DFT results

When Ca3(BO3)P (P63/mmc) is calculated with HSE06, the calculated direct band gap is 3.30 eV. Measurements on Cu2MgSiS4 (Pmn21) find an optical gap of 3.2 eV (at an unstated temperature, by diffuse reflectance). We ran HSE06 on orthorhombic Cu₂MgSiS₄ (Pmn2₁, #31) and found that its calculated VBM–CBM gap is 3.09 eV. When the (22-1) surface of La2SnTe (C2/c) is calculated with r2SCAN+rVV10, the work function Φ is 3.48 eV. We ran r2SCAN+U on orthorhombic nickel(II) selenate (Cmcm, #63) and found that its calculated direct band gap is 3.64 eV. We ran the RPA on a reaction (on r2SCAN's orbitals, with some energies from r2SCAN+rVV10) on InGaSeS2 (Cmc21) (remark: with the correction of another form of a product) and found that its RPA energy release (−ΔE) for the O₂ uptake reaction is 4.55 eV per molecule. We ran r²SCAN on the orthorhombic MgZr₂O₅(100) surface (Cmcm, #63) and found that its surface formation energy is 1.04 J/m². When the (001) surface of BaBi6V4O20 (P-1) is calculated with r²SCAN, the IP is 6.09 eV. We ran r²SCAN on tetragonal CuZn₂AlTe₄ (I-42m, #121) and found that its B0 is 53 GPa. When tetragonal AcNbO₄ (I4₁/a, #88) is calculated with r²SCAN, the ΔEf is -3.42 eV atom⁻¹. When GdMgPd (P-62m) is calculated with r²SCAN, the B0 is 73 GPa. In the lab, FePO4 (Pnma) shows an ordered moment of 4.15 μB (for Fe, at 2 K, by neutron diffraction, on a powder). When monoclinic ferric orthophosphate (P2₁/c, #14) is calculated with r2SCAN+U, the largest local moment is 3.90 μB, the saturation magnetisation μ_0M_s is 0.00 T and the energy of the lowest non-ferromagnetic order relative to the ferromagnetic state is -29 meV per magnetic atom. Experimentally, Bi1.5In0.5Se3 (alloy, R-3m) has a band gap of 0.6 eV (film, optical). We ran HSE06 on Bi3InSe6 (Pm) and found that its calculated VBM–CBM gap is 1.11 eV. We ran r²SCAN on orthorhombic EuAuGa (Pnma, #62) and found that its largest local moment is 6.79 μB, its saturation magnetisation μ_0M_s is 0.00 T, its abs(P(EF)) is 0.00 % and its energy of the lowest non-ferromagnetic order relative to the ferromagnetic state is -14 meV per magnetic atom. When Li2Si (R-3m) is calculated with r²SCAN, the magnetization M is 0.00 μ_B/atom. When the orthorhombic Hf₂Ni₃Al₅(001) surface (Cmc2₁, #36) (no spin) is calculated with r²SCAN, the surface formation energy is 2.10 J/m². When ilmenite-type magnesium metastannate is calculated with DD-r2SCANH with spin-orbit coupling, the energy by which the lowest direct gap exceeds the band gap with the DD-r2SCANH functional is 0.21 eV.